## YCo3Ni2 in P6/mmm
r²SCAN results
atomic volume: 13.6 Å^3/atom

## ScV2Al20 in Fd-3m
r²SCAN results
atomic volume: 16.0 Å^3/atom
experiment: volume 16.56 Å³/atom (diffraction)

## MnF2 in Pbcn
r²SCANh results
atomic volume: 12.7 Å^3/atom
experiment: MnF2 (P42/mnm): volume 13.11 Å³/atom (diffraction)

## Hf2CuGe2PS in P4/nmm
r²SCAN results
atomic volume: 16.2 Å^3/atom

## Er4Co2NiSi3I in P-6m2
r²SCAN results
atomic volume: 19.9 Å^3/atom

## Y11AgNb3ReO28 in P1
HSE results
atomic volume: 13.2 Å^3/atom

## Sr2SF2 in I4/mmm
r²SCAN+rVV10 results
atomic volume: 19.2 Å^3/atom

## AgAl3AsPS2 in Pmc2_1
r²SCAN results
atomic volume: 21.5 Å^3/atom